r²SCAN gives Ni6IrIn (Fm-3m) a bulk modulus of 207 GPa.

an optimally tuned hybrid (PBE-based, with a spin-orbit correction) predicts that pyrochlore Hg2Nb2O7 has a theoretical excess of the least direct gap over the band gap, by the optimally tuned hybrid of 0.58 eV.

r²SCAN predicts that the (211) surface of LaMnTi2O6 (P42/nmc) has a surface energy of 1.44 J/m2.

r²SCAN predicts that Zn8P12ON24 (P-43m) has an energy of formation of -0.59 eV/atom.

r²SCAN predicts that SiSe2 (I-42d) has a volume of 26.5 Å³/atom. Experiment gives SiSe2 (Ibam) a volume of 28.28 Å³/atom (diffraction).

r²SCAN predicts that the (110) surface of Heusler Ir2MnAl (Fm-3m) has a work function of 4.92 eV.

a search for hops corrected in HSE06 (with a learned potential, which alone relaxed some or all structures) gives neodymium borate (NdBO3) (Pnma) (ion: Cu, by: interstitial, directions: 1) a migration barrier for interstitial Cu along the easiest path, by HSE06 of 1.41 eV.

r²SCAN gives Co5NbTe4 (Cm) a largest atomic moment of 1.88 μB and a magnetisation of 0.12 T.

r²SCAN predicts that MnNb35N18 (Cm) has an energy of formation of -1.03 eV/atom.

r²SCAN predicts that Ir3Si5 (P21/c) has an elongation of the equilibrium shape of 1.01, a flatness of the equilibrium shape of 1.05, a share of the equilibrium shape on its main form of face of 17 %, a mean surface energy of the equilibrium shape of 1.79 J/m², a formation energy of a 5 nm particle of -0.454 eV per atom and a sphericity of the equilibrium shape of 0.93.

r2SCAN+U gives BiMg6ScO9 (P21/m) a net moment of 0.00 μB/atom.

r²SCAN predicts that the KPtGa6 (101) surface (P4/mmm) has a surface energy of 0.73 J/m2.

r2SCAN+rVV10 predicts that the (210) facet of tin(IV) sulfide (SnS2) (Pnma) (remark: perhaps lowered by a distortion) has a surface energy of 0.41 J/m2.

r²SCAN gives interstitial He in Sc3GeS2 (Immm) a binding energy of one added He atom of -2.34 eV, a volume that one added He atom takes up of 9.8 Å³ and a change of the cell's net moment with one He atom added of 0.00 μB.

r²SCAN gives Ti3Au4N2 (P-3m1) a volume of 14.0 Å³/atom.

r2SCAN+rVV10 predicts that ordered Mg0.5Zn0.5O (Pmc21) has an electrons' distance to the next band at their edge of 4.15 eV, a holes' least distance to the next band, among the states near their edge of 0.01 eV, a hole mass in the lightest direction of 1.22 mₑ, a hole mass in the heaviest direction of 21.06 mₑ, a distance from the holes' edge to the other spin's of 0.00 eV and a holes' distance to the next band at their edge of 0.04 eV.